DFT results

Crystal, Symmetry, Case, Method, Result, measured
Zr2SnS5Se, P3m1, at 2 GPa, r2SCAN+D3(BJ), lattice constant a 3.657 Å; lattice constant c 17.12 Å; density 4.528 g/cm³; mean distance to the nearest neighbour 2.567 Å; shortest distance from Se to its first shell of neighbours 2.671 Å; longest distance from Se to its first shell of neighbours 2.671 Å, -
MoP2, No. 36, +1% biaxial strain parallel to (100), r²SCAN, lattice constant a 3.144 Å; lattice constant b 11.31 Å; lattice constant c 5.050 Å; density 5.841 g/cm³; mean distance to the nearest neighbour 2.279 Å; shortest distance from Mo to its first shell of neighbours 2.489 Å, "MoP2 (Cmc21): a = 3.145, b = 11.184, c = 4.984 Å (X-ray powder diffraction, on the paper's own axes)"
Sn2CN4, No. 41, +1.2% uniaxial strain parallel to [001], r²SCAN, lattice constant a 6.239 Å; lattice constant b 15.11 Å; lattice constant c 5.707 Å; density 3.772 g/cm³; mean distance to the nearest neighbour 1.674 Å; shortest distance from N to its first shell of neighbours 1.215 Å, -
SnGeSb2Te5, No. 160, -, rVV10, lattice constant a 4.364 Å; lattice constant c 54.90 Å; density 5.903 g/cm³; mean distance to the nearest neighbour 3.027 Å, "SnGeSb2Te5 (trigonal, P-3m1): density = 6.46 g/cm³ (X-ray density)"
SrZrO2S, No. 99, -, r²SCAN, lattice constant a 3.993 Å; lattice constant c 5.814 Å; density 4.351 g/cm³; mean distance to the nearest neighbour 2.249 Å, -
ordered Cs1.5Rb0.5AgBi, No. 6, -, HSE06, lattice constant a 7.122 Å; lattice constant b 6.945 Å; lattice constant c 7.460 Å; density 5.257 g/cm³; mean distance to the nearest neighbour 3.364 Å; β of the conventional cell 106.9 °, -
Sn2S3, C2/m, -, r2SCAN+rVV10, lattice constant a 6.661 Å; lattice constant b 3.845 Å; lattice constant c 9.286 Å; density 4.797 g/cm³; mean distance to the nearest neighbour 2.644 Å; β of the conventional cell 103.8 °, "Sn2S3 (ottemannite, Pnma): density = 4.806 g/cm³ (calculated from X-ray cell)"
La3In2Ga, No. 164, +1.5% uniaxial strain parallel to [11-20], r²SCAN, lattice constant a 5.497 Å; lattice constant c 6.755 Å; density 6.654 g/cm³; mean distance to the nearest neighbour 3.334 Å; shortest distance from Ga to its first shell of neighbours 3.321 Å; longest distance from Ga to its first shell of neighbours 3.378 Å, -
Ba2AuAgAs2, No. 38, -, r²SCAN, lattice constant a 9.071 Å; lattice constant b 4.600 Å; lattice constant c 7.962 Å; density 7.290 g/cm³; mean distance to the nearest neighbour 2.931 Å; mean distance from Ag to its 3 nearest neighbours 2.655 Å, -
ordered Mg0.5Zn0.5S0.75Te0.25, No. 38, -, HSE06, lattice constant a 4.030 Å; lattice constant b 8.147 Å; lattice constant c 11.50 Å; density 3.546 g/cm³; mean distance to the nearest neighbour 2.435 Å; shortest distance from S to its first shell of neighbours 2.385 Å, -
orthorhombic LaYO3, No. 62, external pressure of 9 GPa, r²SCAN, lattice constant a 6.003 Å; lattice constant b 8.314 Å; lattice constant c 5.790 Å; density 6.340 g/cm³; mean distance to the nearest neighbour 2.237 Å; shortest distance from La to its first shell of neighbours 2.328 Å, "LaYO3 (orthorhombic perovskite, Pnma): a = 5.89, b = 6.086, c = 8.511 Å (Pbnm setting, on the paper's own axes)"
Ti2CuGe, No. 123, +0.5% biaxial strain parallel to (001), r²SCAN, lattice constant a 3.959 Å; lattice constant c 3.762 Å; density 6.532 g/cm³; mean distance to the nearest neighbour 2.731 Å; shortest distance from Ti to its first shell of neighbours 2.731 Å; longest distance from Ti to its first shell of neighbours 2.799 Å, -
GaAl2N3, No. 44, +2% biaxial strain parallel to (001), r²SCAN, lattice constant a 3.184 Å; lattice constant b 9.552 Å; lattice constant c 4.311 Å; density 4.197 g/cm³; mean distance to the nearest neighbour 1.908 Å; shortest distance from N to its first shell of neighbours 1.896 Å, -
PbCd3Se3Te, Pmm2, -3% biaxial strain in the (010) plane, r²SCAN, lattice constant a 4.344 Å; lattice constant b 9.513 Å; lattice constant c 6.247 Å; density 5.846 g/cm³; mean distance to the nearest neighbour 2.698 Å; shortest distance from Se to its first shell of neighbours 2.627 Å, -
GaAs, -, -, HSE06, lattice constant a 5.683 Å; density 5.235 g/cm³; mean distance to the nearest neighbour 2.461 Å; shortest distance from As to its first shell of neighbours 2.461 Å; longest distance from As to its first shell of neighbours 2.461 Å, "a = 5.65 Å (zincblende, 298 K), density = 5.318 g/cm³ (298 K)"
ScAgO2, P63/mmc, at 12 GPa, r²SCAN, lattice constant a 3.111 Å; lattice constant c 12.25 Å; density 5.978 g/cm³; mean distance to the nearest neighbour 2.039 Å; shortest distance from Ag to its first shell of neighbours 2.028 Å; longest distance from Ag to its first shell of neighbours 2.028 Å, -
Heusler YAu2In, Fm-3m, -, r²SCAN, lattice constant a 6.951 Å; density 11.82 g/cm³; mean distance to the nearest neighbour 3.010 Å, a = 6.905 Å (diffraction)
Cs2OsO2F4, No. 12, -2.4% uniaxial strain parallel to [001], r²SCAN, lattice constant a 10.74 Å; lattice constant b 6.403 Å; lattice constant c 4.867 Å; density 5.597 g/cm³; mean distance to the nearest neighbour 2.149 Å; shortest distance from O to its first shell of neighbours 1.737 Å, -
Ga4PAs2Sb, I-4, -3% uniaxial strain along [110], HSE06, lattice constant a 5.659 Å; lattice constant c 11.61 Å; density 5.194 g/cm³; mean distance to the nearest neighbour 2.426 Å; shortest distance from As to its first shell of neighbours 2.435 Å; longest distance from As to its first shell of neighbours 2.488 Å, -
MgGeAs2, I-42d, -, r²SCAN, lattice constant a 5.957 Å; lattice constant c 11.11 Å; density 4.158 g/cm³; mean distance to the nearest neighbour 2.482 Å, -
ordered TiS0.4Se1.2Te0.4, No. 156, -1% biaxial strain parallel to (0001), r2SCAN+rVV10, lattice constant a 3.520 Å; lattice constant c 31.14 Å; density 5.131 g/cm³; mean distance to the nearest neighbour 2.534 Å; shortest distance from Se to its first shell of neighbours 2.505 Å; longest distance from Se to its first shell of neighbours 2.567 Å, -
Ta2NbRu6Pt3, No. 12, -, r²SCAN, lattice constant a 9.472 Å; lattice constant b 5.542 Å; lattice constant c 6.746 Å; density 15.45 g/cm³; mean distance to the nearest neighbour 2.742 Å; β of the conventional cell 91.03 °, -
Kr, No. 194, external pressure of 3 GPa, HSE06+D3, lattice constant a 3.685 Å; lattice constant c 6.017 Å; density 3.933 g/cm³; mean distance to the nearest neighbour 3.685 Å; shortest distance from Kr to its first shell of neighbours 3.685 Å; longest distance from Kr to its first shell of neighbours 3.685 Å, "Kr (P63/mmc): a = 4 Å (film, 26 K); Kr (solid, Fm-3m) at ambient pressure: density = 3.09 g/cm³ (solidified gas)"
Mn2P, No. 140, -, r²SCAN, lattice constant a 5.139 Å; lattice constant c 4.807 Å; density 7.370 g/cm³; mean distance to the nearest neighbour 2.264 Å; shortest distance from P to its first shell of neighbours 2.264 Å; longest distance from P to its first shell of neighbours 2.403 Å, "Mn2P (Fe2P type, P-62m): density = 6.32 g/cm³"
ordered In0.5Ga0.5N, No. 166, external pressure of 6 GPa, r²SCAN, lattice constant a 3.115 Å; lattice constant c 15.34 Å; density 8.214 g/cm³; mean distance to the nearest neighbour 2.174 Å; shortest distance from In to its first shell of neighbours 2.279 Å; longest distance from In to its first shell of neighbours 2.279 Å, -
Ag5Al, No. 123, external pressure of 1.5 GPa, r²SCAN, lattice constant a 2.901 Å; lattice constant c 11.89 Å; density 9.396 g/cm³; mean distance to the nearest neighbour 2.821 Å; shortest distance from Ag to its first shell of neighbours 2.759 Å; longest distance from Ag to its first shell of neighbours 2.919 Å, -
Co2PtNiAl2, No. 115, -, PBEsol, lattice constant a 3.879 Å; lattice constant c 5.534 Å; density 8.489 g/cm³; mean distance to the nearest neighbour 2.369 Å; mean distance from Al to its 8 nearest neighbours 2.383 Å, -
Hf2GaN, R3m, -, r²SCAN, lattice constant a 3.190 Å; lattice constant c 21.01 Å; density 11.85 g/cm³; mean distance to the nearest neighbour 2.395 Å; shortest distance from Hf to its first shell of neighbours 2.221 Å; longest distance from Hf to its first shell of neighbours 2.258 Å, -
AcAg2BS4, No. 23, -, r²SCAN, lattice constant a 6.584 Å; lattice constant b 6.594 Å; lattice constant c 7.430 Å; density 5.990 g/cm³; mean distance to the nearest neighbour 2.232 Å; shortest distance from Ag to its first shell of neighbours 2.535 Å, -
MnPd2PtO6, Cmmm, -, r²SCAN, lattice constant a 7.129 Å; lattice constant b 9.926 Å; lattice constant c 3.175 Å; density 8.260 g/cm³; mean distance to the nearest neighbour 2.006 Å; shortest distance from O to its first shell of neighbours 1.947 Å, -
Mg2B, No. 164, -, PBEsol, lattice constant a 3.137 Å; lattice constant c 11.08 Å; density 2.089 g/cm³; mean distance to the nearest neighbour 2.462 Å, -
Sc6As2PSe3, No. 12, +2.4% uniaxial strain parallel to [100], r²SCAN, lattice constant a 12.45 Å; lattice constant b 5.415 Å; lattice constant c 7.631 Å; density 4.679 g/cm³; mean distance to the nearest neighbour 2.694 Å; shortest distance from P to its first shell of neighbours 2.672 Å, -